First-principles data

Sr2Al3Ge [Pmm2] by DFT-HSE06 (remark: without LO-TO splitting) -> highest phonon wavenumber at q = 0 (without LO–TO splitting) 413 cm-1
MoCu3 [Pmmn] by AM05 -> calculated band gap 0.00 eV
Hf6O [P-31m] by DFT-PBEsol -> volume per atom 18.9 Å3/atom
Zr3Pt4P4 [I-42m] by DFT-PBEsol (remark: without LO-TO splitting) -> highest phonon wavenumber at q = 0 (without LO–TO splitting) 326 cm-1
cubic strontium difluoride, started as Pnma by DFT-PBEsol -> ΔH_f -3.96 eV/atom; vs experiment: formation enthalpy -1217.1 kJ/mol (298 K)
ScAlCO [P6_3mc], -0.8% uniaxial strain along [1-100] by DFT-r2SCAN -> mean lateral strain ε_lat 0.157 %
PdAuZn [Cm], -0.75% biaxial strain in the (001) plane by DFT (LDA) -> DOS within ~0.2 eV of E_F 0.208 states/eV per atom, strain energy 1.244 meV atom⁻¹, average in-plane normal stress (+ tensile, − compressive) -1.842 GPa
Sn8PbGe [P4/m] by DFT-PBEsol -> ΔH_f 0.03 eV/atom
InSbO3 [R3m] by DFT-PBEsol -> hole conductivity effective mass (directional harmonic mean) 1.894 m_0, shear modulus (VRH average) 24.58 GPa, E_VRH 66.81 GPa, second-order elastic constant C11 157.8 GPa, second-order elastic constant C12 100.2 GPa
LiGaSn2O6 [R3] by DFT-PBEsol -> ε_s 13.1
coesite (SiO2) [C2/c], +2.4% biaxial strain in the (100) plane, other dimensions held by DFT-HSE06 -> calculated direct gap E_g,dir 7.462 eV; vs experiment: unstrained SiO2 (P42/mnm): optical gap 8.75 eV (single crystal, 290 K, optical absorption threshold)
Sr2Al2O5 [C2/m] by rigid-ion Morse (force field) (remark: without LO-TO splitting) -> highest phonon wavenumber at q = 0 (without LO–TO splitting) 725 cm-1
In2Al2N3As [C2] by evGW@r2SCAN -> calculated direct gap E_g,dir 0.857 eV
GaZn2Ge [R3m] by DFT-PBEsol -> volume per atom 17.6 Å3/atom
PbSi4C4Sn [P3m1] by PET-OMat-S (machine-learned potential) -> volume per atom 14.9 Å3/atom
CsLiI2 [P4/nmm], +3% uniaxial strain along [001], other dimensions held by DFT-PBEsol -> calculated band gap 3.37 eV
iron orthotantalate [I-4m2] by MN15-L -> magnetization M 0.00 Bohr magnetons per atom
ZrRhNiZn [F-43m] by DFT-HSE06 (remark: without LO-TO splitting) -> highest phonon wavenumber at q = 0 (without LO–TO splitting) 209 cm-1
LaSc2Zn [P4/mmm] by DFT-HSE06 (remark: doubtful: it includes the strain energy of another functional's geometry) -> ΔH_f -0.15 eV/atom
Cs2MgSiS4 [I-42m] by DFT-PBEsol -> hole conductivity effective mass (directional harmonic mean) 1.512 m_0, shear modulus (VRH average) 11.72 GPa, E_VRH 30.58 GPa, second-order elastic constant C11 45.86 GPa, second-order elastic constant C12 10.81 GPa
ordered Hf1.5Zr0.5NbN3 [P-6m2] by DFT-HSE06 (remark: doubtful: it includes the strain energy of another functional's geometry) -> ΔH_f -1.55 eV/atom
Al2NiSi [P6_3/mmc], on the lattice of Mg2NiSi by HISS -> DOS within ~0.2 eV of E_F 0.462 states/eV per atom
In4NSb2As [Pmm2] by DFT-r2SCAN -> volume per atom 27.7 Å3/atom
KSc2BiO6 [R3], at 8 GPa by DFT-HSE06 -> calculated direct gap E_g,dir 3.248 eV